DFT results

| Crystal | Symmetry | System | Functional | Atomic volume [Å³/atom] | measured |
|---|---|---|---|---|---|
| GaZnBaSi₂ | #119 | - | GGA-PBEsol | 20.3 | - |
| Zr₂NS | #194 | - | GGA-PBEsol | 14.5 | - |
| RuLaGe | #129 | - | BLYP | 23.6 | - |
| AuSrBaP | #216 | - | r2SCAN meta-GGA | 28.6 | - |
| TiHfGe | #46 | - | DFT-LDA | 16.9 | - |
| Ga4AlSb4As | Imm2 | - | PBEsol+SOC | 27.5 | - |
| AgCu₂W | #123 | - | optB88-vdW | 14.6 | - |
| TiO2 | P21/c | - | PET-OMat-S+D3(BJ) (machine-learned potential) | 24.6 | TiO2 (P42/mnm): volume 10.39 Å³/atom (diffraction) |
| AuAg₂Pd₆Mg₃ | #12 | -0.8% biaxial strain in the (001) plane | r2SCAN meta-GGA | 15.7 | - |
| Ga2AlP2Sb | Cm | - | GGA-PBEsol | 22.7 | - |
| Al₄NiLaGe₂ | #166 | +2% biaxial strain in the (0001) plane | HSE06 hybrid DFT | 20.0 | - |
| Ti₂As | #129 | - | DFT-LDA | 15.0 | - |
| Au | Fm-3m | - | HSE06 hybrid DFT | 17.6 | volume 16.96 Å³/atom (diffraction) |
| Ga₂NAs | #160 | at 6 GPa | r2SCAN meta-GGA | 15.9 | - |
| Ga4N3P | Cm | - | PET-MAD-S 1.6 (machine-learned potential) | 13.4 | - |
| ZnPSe | #31 | - | vdW-DF-cx | 19.7 | - |